Within r2SCAN meta-GGA, orthorhombic Ni3Si2 [No. 63] is found to have an E_f of -0.50 eV atom⁻¹. Experimentally, Ni3Si2 (orthorhombic, Cmc21) has a formation enthalpy of -224 kJ/mol (298 K). Within r2SCAN meta-GGA, CuZn2AlS4 [I-42m] is found to have a ΔE for the lowest-energy site swap of two unlike atoms of 0.32 eV. the monoclinic Lu7Y8CoO16(O2)8(1-11) surface [No. 8] was studied in r2SCAN meta-GGA, where its E_surf equals 1.08 J m-2. orthorhombic Pb7Ti8SiO32 [No. 42] was studied in HSE06 hybrid DFT, where its net magnetic moment μ equals 0.00 μB per atom. Within r2SCAN+rVV10, monoclinic Mg3SeS2 [No. 9] is found to have a net magnetic moment μ of 0.00 μB per atom. Within r2SCAN meta-GGA, monoclinic CaCu2Si [No. 14] is found to have a net magnetic moment μ of 0.00 μB per atom. Within r2SCAN meta-GGA, the eta-Ti3N2(0001) surface is found to have an E_surf of 2.68 J m-2. tetragonal UMn2Ge2 [No. 139] was studied in r2SCAN meta-GGA, where its net magnetic moment μ equals 0.00 μB per atom. Experiment gives it a net moment of 1.2 μB/atom (roughly, at a low temperature, by pulsed-field magnetisation, on a single crystal).